Computed values

## Mg3Au, (0001) film, about 8 Å thick
DFT (LDA) results
density of states within about 0.2 eV of the Fermi level: 0.425 states/eV per atom

## PbSn3O8 in Cmmm, orthorhombic
DFT (PBE) results
volume: 13.1 Å³/atom

## GeS, nanosheet
DFT (PBE) results
lattice constant a: 3.685 Å
lattice constant b: 4.370 Å
mean distance to the nearest neighbour: 2.415 Å
height between the outermost atoms: 2.542 Å
mean distance from S to its 3 nearest neighbours: 2.460 Å

## CdZnTe2 in Cm, monoclinic, (010) surface plane, 6.6 Å film
DFT (r2SCAN) results
surface energy: 0.30 J/m2

## FeAl in Pm-3m
DFT (PBEsol) results
density of states within about 0.2 eV of the Fermi level: 1.061 states/eV per atom
mean Fermi velocity: 3.210 10⁵ m/s
spin polarisation near the Fermi level: -73.65 %
largest spin moment on one atom: 0.738 μB
experimental value: ordered moment = 0 μB (for Fe)

## Al2NP in P3m1, trigonal, mercury at the aluminum position (Hg(Al)) (3-fold site), 1 in 18
DFT (PBEsol) results
remark: doubtful: it includes the strain energy of another functional's geometry
substitution energy: 1.83 eV

## InGaSSe in R3m, rhombohedral, nanosheet, 2 layers
PBE+D3(BJ) results
mean distance to the nearest neighbour: 2.513 Å
height between the outermost atoms: 13.12 Å
mean spacing of the layers: 8.073 Å

## LaZn3Si2 in P6/mmm, hexagonal
r²SCAN+D4 results
density of states within about 0.4 eV of the Fermi level: 0.412 states/eV per atom

## rutile GeO2 in P42/mnm, tetragonal, (101) surface plane, 9.6 Å film
PET-MAD-S 1.6 (machine-learned potential) results
surface energy: 1.73 J/m2

## HfTa2Nb3N6 in Pm, monoclinic, neutral niobium vacancy (V(Nb)) (site 1 of 3), 24-atom cell
DFT (r2SCAN) results
mean outward shift of the defect site's first shell of neighbours: 0.069 Å
largest shift of a host atom: 0.094 Å

## AlSb in F-43m, neutral Sb vacancy, 32-atom cell
DFT (LDA) results
remark: doubtful
net spin moment of the cell: 0.315 μB
largest spin moment on one atom: 0.052 μB

## W2Mo2S5Se3 in P3m1, trigonal, antimony at the sulfur position (Sb(S)) (site 4 of 5), 1 in 15
GFN1-xTB (tight binding) results
remark: doubtful: it relaxed to a cell whose proportions differ from the given one's by over 8%
calculated widest gap near the Fermi level: 0.440 eV
calculated gap between filled and empty levels: 0.000 eV

## In4Ga3As7 in Cm, Hg substituting for Ga (site 3 of 3), 1 in 9
DFT (PBEsol) results
calculated gap between filled and empty levels: 0.000 eV

## ZrTaC2 in R-3m, rhombohedral
DFT (PBEsol) results
density of states within about 0.2 eV of the Fermi level: 0.282 states/eV per atom
mean Fermi velocity: 7.272 10⁵ m/s

## SnGe7Si2 in Cm, monoclinic, neutral germanium antisite on the tin site (Ge(Sn)), 40-atom cell, from the pure elements
PET-MAD-S 1.6 (machine-learned potential) results
formation energy: -0.34 eV

## SiGe in R-3m, As substituting for Ge, 1 in 14
MACE-MPA-0 (machine-learned potential) results
substitution energy: 0.11 eV

## Ba4TiSn3O12 in Im-3m, cubic
DFT (PBE) results
mean electron effective mass: 0.30 m_e

## In3Ga3Al2N8 in Cm, monoclinic, neutral gallium vacancy (V(Ga)) (site 2 of 3), 32-atom cell
DFT (PBE) results
remark: doubtful: the moment doesn't fit the electron count, so bands are partly filled on this k-mesh
net spin moment of the cell: 2.856 μB
largest spin moment on one atom: 0.504 μB

## Ag4BrClI2 in I4mm, tetragonal, nanosheet, 1 layer
MACE-MPA-0+D3(BJ) (machine-learned potential) results
formation energy: -0.36 eV/atom

## InAlO3 in P63/mmc, hexagonal, neutral fluorine in an interstitial position (F(i)), 30-atom cell
DFT (LDA) results
remark: doubtful
net spin moment of the cell: 0.217 μB
largest spin moment on one atom: 0.075 μB

## alpha-quartz SiO2 in P3221, trigonal
DFT (PBE) results
mean electronic relative permittivity: 2.418
long-wavelength refractive index (mean over directions): 1.555
birefringence (extraordinary less ordinary index): 0.009
experimental value: electronic permittivity = 2.4 (α-quartz), refractive index = 1.55 (quartz, average index), size of the birefringence = 0.0088 (quartz, single crystal, at 1000 nm)

## MnNi2Al in Fm-3m, (110) surface, 8.1 Å film
DFT (PBEsol) results
work function: 4.77 eV

## Ge3SSeTe in Cm, (010) surface, 7.9 Å film
HSE06@PBE results
ionization energy: 5.08 eV

## hexagonal GaTe in P63/mmc, hexagonal
PET-MAD-S 1.6 (machine-learned potential) results
remark: doubtful: it includes the strain energy of another functional's geometry
formation energy: -0.45 eV/atom
experimental value: GaTe (C2/m): formation enthalpy = -78.8 kJ/mol, or -0.40835 eV/atom (298 K, calorimetry)

## InAlSbAs in P3m1, trigonal, (11-20) surface plane, 6.6 Å film
r²SCAN+D3(BJ)-ATM results
calculated band gap: 1.05 eV

## WC-type MoN in P-6m2, hexagonal, (11-20) surface plane, 8.6 Å film
DFT (r2SCAN) results
density of states within about 0.2 eV of the Fermi level: 0.564 states/eV per atom

## Hf2N2ClBr in R3m, rhombohedral, nanosheet, 2 layers
PBE+D3(BJ) results
cleavage energy: 0.31 J/m2

## cubic BAs in F-43m, (110) surface, 15.3 Å film
hybrid DFT (HSE06) results
ionization energy: 5.53 eV

## theta-TaN in P-6m2, hexagonal
DFT (PBE) results
density of states within about 0.4 eV of the Fermi level: 0.050 states/eV per atom

## Pb2SnSe3 in P-3m1, Bi substituting for Sn, 1 in 4
DFT (LDA) results
remark: doubtful: it includes the strain energy of another functional's geometry
substitution energy: 0.60 eV

## KFeCl4 in P21/c, Se substituting for Cl (site 2 of 4), 1 in 16
DFT (PBEsol) results
remark: doubtful
calculated widest gap near the Fermi level: 0.313 eV

## rhombohedral MoS2
non-SCC DFTB+LJ (tight binding) results
hole mass (harmonic mean over directions): 0.688 m_e
experimental value: MoS2 (2H, P63/mmc): hole mass = 0.8 m_e (in the basal plane, 20 K, ARPES)